crystal & symmetry & system & method & result & measured \\
\hline
LiNiAsO₄ & Imma & ion: Li, by: vacancy & the learned potential PET-OMat (on structures that it relaxed and DFT didn't) & Li vacancy migration barrier from a machine-learned potential 0.30 eV; Li vacancy migration barrier for 3D diffusion (machine-learning potential) 3.01 eV & - \\
LuHfO3F & Pc & - & HSE06 hybrid DFT & calculated E_g^dir 6.19 eV; density ρ 9.68 g cm⁻³ & - \\
BaPb(CO₃)₂ & Pm & - & DD-RSH-CAM with spin-orbit coupling & calculated band gap 6.2 eV & - \\
Si2ON2 & C2/c & - & r²SCAN+rVV10 & density ρ 2.65 g cm⁻³; energy above the lowest-energy combination of other phases 92 meV atom⁻¹ & Si2ON2 (sinoite, Cmc21): density 2.84 g/cm³ (calculated from X-ray cell) \\
PaNiSi & P3̄m1 & - & r2SCAN meta-GGA & calculated band gap 0.0 eV & - \\
RbPt₃B₂ & P6/mmm & - & DFT (PBE) & calculated band gap 0.0 eV & - \\
Cs₂CrO₂ & Cmcm & - & r2SCAN meta-GGA & calculated band gap 0.2 eV & - \\
Rb₂PtC₂ & P3̄m1 & - & r²SCAN+rVV10 & shear elastic modulus 18.2 GPa; Young modulus 47.7 GPa & - \\
Hg₃ReO₆ & P1̄ & - & r²SCAN+rVV10 & net magnetization 0.0 μB/atom & - \\
LiBaPb₂MgF₉ & Cm & - & HSE06 hybrid DFT & ΔH_f -3.1 eV atom⁻¹ & - \\
NaMn₂AsS & Amm2 & - & r2SCAN meta-GGA & ΔH_f -0.9 eV atom⁻¹ & - \\
Sr₈YNi & P3̄m1 & - & r2SCAN meta-GGA & maximum magnetic moment on an individual atom 0.09 Bohr magnetons; saturation magnetization 0.00 T; absolute DOS spin polarization at E_F 41 %; energy of the lowest non-ferromagnetic order relative to the ferromagnetic state 291 meV per magnetic atom & - \\
NbIBr₃ & P1̄ & - & DD-r²SCANH with spin-orbit coupling & excess of the smallest direct bandgap over the fundamental bandgap at the DD-r2SCANH level 0.00 eV & - \\
CuPtF₆ & I4/m & - & r2SCAN meta-GGA & density ρ 5.52 g cm⁻³; energy above the lowest-energy combination of other phases 44 meV atom⁻¹; cohesive energy E_c 3.47 eV atom⁻¹ & - \\
Cs₂NiO₃ & P1̄ & species: O2 & r²SCAN+U & reaction energy for O₂ evolution 1.44 eV per molecule; weight fraction released as O₂ in the first step 1.4 % & - \\
CsPtTl & P63/mmc & - & DFT (PBE) & net magnetization 0.0 μB/atom & - \\
TiVF6 & P312 & - & r²SCAN+U & FM stabilisation energy with both spin configurations on a common structure 16.0 meV per magnetic atom; Δ(E_AFM − E_FM) per +1% volumetric strain -0.65 meV per magnetic atom; volume change on going from antiparallel to parallel spin order -0.18 %; ratio of local moment magnitudes in the ferromagnetic state to those in the antiferromagnetic state 1.09 & - \\
Mn₂BeB₂ & I4₁/amd & - & r2SCAN meta-GGA & maximum magnetic moment on an individual atom 2.03 Bohr magnetons; saturation magnetization 0.00 T; absolute DOS spin polarization at E_F 0.0 %; energy of the lowest non-ferromagnetic order relative to the ferromagnetic state -74 meV per magnetic atom & - \\
NaGd₂IrS₂ & P3̄m1 & - & r2SCAN meta-GGA & cell volume per atom 23 Å³ per atom & - \\
potassium hexabromotitanate(IV) (K₂TiBr₆) & Fm3̄m & - & DFT (PBE) & net magnetization 0.0 μB/atom & - \\
MnInCl₃ & Pm3̄m & - & r²SCAN+U & density ρ 3.61 g cm⁻³; energy above the lowest-energy combination of other phases 26 meV atom⁻¹ & - \\
Lu₂CdS₄ thiospinel & - & - & r²SCAN+rVV10 & density ρ 5.87 g cm⁻³; energy above the lowest-energy combination of other phases -24 meV atom⁻¹; cohesive energy E_c 5.18 eV atom⁻¹ & density 5.85 g/cm³ (spinel) \\
K₂MgSc₂S₅ & P3m1 & - & r²SCAN+rVV10 & cell volume per atom 23 Å³ per atom & - \\
Hg2SO4 & P2 & no spin & r2SCAN meta-GGA & cell volume per atom 18 Å³ per atom & Hg2SO4 (P2/c): volume 16.59 Å³/atom (295 K, diffraction) \\
LiBe₂CrO₄ & R3̄m & - & r²SCAN+U & calculated E_g^dir 3.81 eV & - \\
LuHfNbO₆ & P1̄ & - & r2SCAN meta-GGA & density ρ 8.60 g cm⁻³; cohesive energy E_c 7.30 eV atom⁻¹ & - \\
Co₈N & P4/mmm & - & r2SCAN meta-GGA & maximum magnetic moment on an individual atom 2.08 Bohr magnetons; saturation magnetization 1.74 T; absolute DOS spin polarization at E_F 75 %; energy of the lowest non-ferromagnetic order relative to the ferromagnetic state 22.1 meV per magnetic atom & - \\
dititanium nitride (Ti₂N) & P6₃mc & - & r2SCAN meta-GGA & net magnetization 0.2 μB/atom & - \\
Lu₃TaO₇ & R3m & - & r²SCANh & calculated band gap 5.1 eV & - \\
NiCoFe₄O₈ & R3m & - & r²SCAN+U & maximum magnetic moment on an individual atom 3.95 Bohr magnetons; saturation magnetization 0.71 T; energy of the lowest non-ferromagnetic order relative to the ferromagnetic state -152 meV per magnetic atom & Co0.5Ni0.5Fe2O4 (cubic spinel, Fd-3m): saturation moment per atom 0.3471 μB (nanostructure, 10 K, vibrating sample magnetometry) \\
Li₂SiTeO₆ & C2 & - & HSE06 hybrid DFT & calculated E_g^dir 5.55 eV & - \\
orthorhombic perovskite YbVO₃ & - & - & r²SCAN+U & ΔH_f -3.1 eV atom⁻¹ & - \\